First-principles data

K$_{4}$SeS$_{2}$ (space group No. 166) | r2SCAN+rVV10 | min ω$_{opt}$(Γ): 59 1/cm | highest optical phonon frequency for q → 0 including the nonanalytic term: 251 1/cm
AgBr (space group P42/mmc) | HSE06 | min ω$_{opt}$(Γ): -19 1/cm | maximum zone-center phonon frequency without the nonanalytic correction: 152 1/cm; vs expt.: AgBr (Fm-3m): highest zone-centre phonon = 79 cm⁻¹ (290 K, far-infrared reflection)
TlLaHf$_{2}$S$_{6}$ (space group No. 26) | r2SCAN+rVV10 | min ω$_{opt}$(Γ): 41 1/cm | highest optical phonon frequency for q → 0 including the nonanalytic term: 427 1/cm
LiSc2NbC2 (space group P63/mmc) | r2SCAN | min ω$_{opt}$(Γ): 15 1/cm | maximum zone-center phonon frequency without the nonanalytic correction: 622 1/cm
ordered Mg$_{0.75}$Cd$_{0.25}$S (space group No. 65) | r2SCAN+rVV10 | min ω$_{opt}$(Γ): 92 1/cm | maximum zone-center phonon frequency without the nonanalytic correction: 335 1/cm
NaBaAs (space group No. 62) | r2SCAN+rVV10 | min ω$_{opt}$(Γ): 50 1/cm | highest optical phonon frequency for q → 0 including the nonanalytic term: 204 1/cm
BSF (space group No. 156) | r2SCAN+rVV10 | min ω$_{opt}$(Γ): 253 1/cm | highest optical phonon frequency for q → 0 including the nonanalytic term: 1297 1/cm
Rb2Ba2Te3 (space group I213) | r2SCAN+rVV10 | min ω$_{opt}$(Γ): 50 1/cm | highest optical phonon frequency for q → 0 including the nonanalytic term: 132 1/cm